With r2SCAN meta-GGA, we obtain for InGaS2 in P-1, triclinic a crystallographic density Dx of 4.36 g/cc, an E_hull (compound itself excluded from the hull) of 48 meV per atom and a cohesive energy of 3.48 eV/atom. Calculations on LiMgPt in F-43m, cubic with DFT (PBE) yield a crystallographic density Dx of 6.52 g/cc, an E_hull (compound itself excluded from the hull) of 228 meV per atom, a cohesive energy of 3.30 eV/atom and a DOS(EF) of 0.51 per eV per atom. With r²SCAN+D4, we obtain for Y2CCl3 in C2/m, monoclinic a calculated energy band gap of 0.41 eV. With r2SCAN meta-GGA, we obtain for SrGeTeS in P21/m, monoclinic a crystallographic density Dx of 4.73 g/cc and a cohesive energy of 3.92 eV/atom. Calculations on TlBa2TaO6 in Fm-3m, cubic with DD-r²SCANH with spin-orbit coupling yield a minimum direct energy gap less the fundamental gap with the dielectric-dependent hybrid DD-r²SCANH of 0.35 eV. Calculations on vacancy-ordered double perovskite Cs2TeCl6 with r²SCAN+rVV10 yield a maximum phonon frequency ω_max at the Gamma point (no NAC) of 284 cm-1, a phonon frequency ω of the strongest Raman-active mode with 120 < ω < 400 cm⁻¹ of 140 cm-1, a differential Raman cross-section per unit volume of the most intense peak between 120 and 400 cm⁻¹ of 1180.3 10⁻⁹ per cm and steradian, a differential Raman cross-section per unit volume summed over all non-LO lines between 120 and 400 cm⁻¹ of 1979.1 10⁻⁹ per cm and steradian and an integrated intensity of the strongest Raman peak between 120 and 400 cm⁻¹ relative to the whole spectrum of 60 %. When it is measured, the highest zone-centre phonon is 286 cm⁻¹ (powder, Raman). With a learned potential, harmonic, on a structure that the potential relaxed and DFT didn't, we obtain for BiRhO3 in Pnma a lowest zone-center optical phonon frequency (MLIP, imaginary shown as negative) of 60 cm-1, a ML-potential frequency of the top Gamma-point phonon excluding the LO shift of 629 cm-1, a lowest phonon frequency at cell-doubling wavevectors from a machine-learning potential (negative if imaginary) of 46 cm-1, a largest imaginary phonon frequency from a machine-learning potential (given as negative, 0 if none) of 0 cm-1, a MLIP maximum phonon frequency of 636 cm-1 and an average phonon frequency from a machine-learning interatomic potential of 318 cm-1. Calculations on NaTe in P63/mmc, hexagonal with r2SCAN meta-GGA yield a crystallographic density Dx of 3.86 g/cc, an E_hull (compound itself excluded from the hull) of 32 meV per atom, a cohesive energy of 2.51 eV/atom and a DOS(EF) of 0.44 per eV per atom.